Within MACE-MPA-0 (machine-learned potential), NiFeMn₂ [P4/mmm] ((100) biaxial strain, ε∥ = -2.25%, ε⊥ = 0) is found to have an elastic strain energy of 11.21 meV atom⁻¹ and a mean in-plane stress σ∥ (positive = tensile) of -6.721 GPa. Within WC, CoLi₂Se₂ [P4̄m2] (remark: not the ground state) is found to have a magnetization M of 0.5 μ_B/atom. In the lab, LaPt5 (P6/mmm) shows a volume of 18.42 Å³/atom (diffraction). LaPt5 [P6/mmm] was studied in AM05, where its cell volume per atom equals 18 Å³/atom. Pt2GeSi [P21/m] (+1.5% biaxial strain in the (010) plane) was studied in GGA-PBE, where its density of states within about 0.2 eV of the Fermi energy equals 0.280 states/eV per atom, its elastic strain energy equals 4.468 meV atom⁻¹ and its mean in-plane stress σ∥ (positive = tensile) equals 2.885 GPa. Within DFT-LDA, tantalum(IV) telluride [P6₃/mmc] is found to have a density of states within about 0.2 eV of the Fermi energy of 0.772 states/eV per atom. Measurements on BP (F-43m) find a volume of 11.77 Å³/atom (diffraction). boron monophosphide [P6̄m2] was studied in DFT-LDA, where its cell volume per atom equals 15 Å³/atom. Within WC, InYN₂ [R3̄m] is found to have a theoretical electronic band gap of 1.7 eV. Within GGA-PBEsol, FeZrH₂ [Cmmm] is found to have a density ρ of 7.234 g/cm3, an average nearest-neighbor distance ⟨dNN⟩ of 1.914 Å, a cell parameter a of 6.354 Å, a b-axis lattice constant of 7.285 Å, a c-axis lattice parameter of 2.957 Å and a ⟨dNN⟩ (Zr site, 7-fold coordination) of 2.161 Å. When unstrained SiO2 (P6222) is measured, the volume is 13.23 Å³/atom (diffraction). Within GGA-PBEsol, silicon(IV) oxide [P6₂22] ((101̄0) in-plane biaxial strain of +1.2%) is found to have a cell volume per atom of 14 Å³/atom. Within GGA-PBEsol, Pt3IrSi4 [Cm] (-0.5% uniaxial strain along [001]) is found to have a cell volume per atom of 15 Å³/atom. Within GGA-PBEsol, gamma′-GaNi₃ is found to have a K0 of 206 GPa. Tl6VNbO8 [Amm2] (-0.8% biaxial strain in the (001) plane) was studied in GGA-PBE, where its elastic strain energy equals 0.493 meV atom⁻¹ and its mean in-plane stress σ∥ (positive = tensile) equals -0.311 GPa. Within GGA-PBEsol, HfBaN₂ [R3m] ((0001) in-plane biaxial strain of +1.2%) is found to have a strain along the (0001) plane normal of -0.635 %. Within GFN1-xTB (tight binding), Si₂C₃ [I4̄m2] is found to have a theoretical minimum vertical band gap of 2.336 eV. In experiments on AlAs (zincblende, F-43m), the bulk modulus is 77 GPa. NaCl-type aluminium arsenide was studied in MACE-MPA-0 (machine-learned potential), where its K0 equals 82 GPa. ordered ZnSnP₁.₅As₀.₅ [C2] ((010) in-plane biaxial strain of +2%) was studied in GGA-PBEsol, where its electron effective mass m* equals 0.04 mₑ. 3R-CaSi2 [R-3m] (-2.4% biaxial strain in the (0001) plane) was studied in PET-OMat-S (machine-learned potential), where its lowest Γ-point phonon frequency excluding acoustic modes (imaginary reported as negative) equals 156.2 cm-1. A sheet of WSeTe (+4.5% biaxial strain in its plane) was studied in GGA-PBEsol, where its lowest Γ-point phonon frequency excluding acoustic modes (imaginary reported as negative) equals 133.4 cm-1. Sc₃Li₂NaN₃Cl₃ [Cm] ((010) biaxial strain, ε∥ = +2.4%, ε⊥ = 0) was studied in HSE06 hybrid DFT, where its theoretical minimum vertical band gap equals 4.796 eV. Al₄Cu [R3̄m] was studied in GGA-PBE, where its density ρ equals 3.704 g/cm3, its average nearest-neighbor distance ⟨dNN⟩ equals 2.696 Å, its cell parameter a equals 2.830 Å, its c-axis lattice parameter equals 33.24 Å and its ⟨dNN⟩ (Cu site, 6-fold coordination) equals 2.607 Å. Ru₂CrLi [Fm3̄m] was studied in GGA-PBEsol, where its cell volume per atom equals 12 Å³/atom. Within GGA-PBEsol, CuCo5S8 [F-43m] is found to have a cell volume per atom of 14 Å³/atom. In₂ZnGeO₆ [P6̄m2] was studied in GGA-PBEsol, where its ΔEf equals -1.5 eV atom⁻¹. Within GGA-PBE, YScO₃ [P6₃/mmc] (under an applied pressure of 9 GPa) is found to have a cell volume per atom of 13 Å³/atom. Within PET-MAD-S 1.6+D3(BJ) (machine-learned potential), ordered Zr₀.₅Ti₀.₅O₂ [Pc] (+1.5% strain along the [100] axis, no transverse cell relaxation) is found to have an elastic strain energy of 2.645 meV atom⁻¹ and a σ (uniaxial, tension positive) of 5.139 GPa. Within HSE06@PBE, GaBP₂ [P3m1] (-2% uniaxial strain parallel to [0001]) is found to have a theoretical minimum vertical band gap of 1.634 eV. Within GGA-PBEsol, Mg2MnSe3 [C2/m] (-1% biaxial strain in the (100) plane) is found to have a longest Mn–X distance (X = first-shell neighbor) of 2.674 Å and a strain along the (100) plane normal of 0.698 %. Ni₂LaGe₂ [I4/mmm] was studied in GGA-PBE, where its ΔEf equals -0.6 eV atom⁻¹. As measured, unstrained ZnSe (zincblende, F-43m) has a hole mass of 0.6 m_e. zinc monoselenide [P6₃mc] (cell parameters taken from ZnS) was studied in GGA-PBE, where its direction-averaged hole mass mh (harmonic mean) equals 0.279 mₑ. Ga₂BaAs₂ [P2₁/c] was studied in HSE06@PBE, where its theoretical electronic band gap equals 1.8 eV. Al₅CuNi₃Ir [P4mm] was studied in DFT-LDA (remark: doubtful: it includes the strain energy of another functional's geometry), where its ΔEf equals -0.6 eV atom⁻¹. Within RPBE, ordered Na₀.₅Li₀.₅NbO₃ [R3] is found to have a direction-averaged hole mass mh (harmonic mean) of 2.734 mₑ.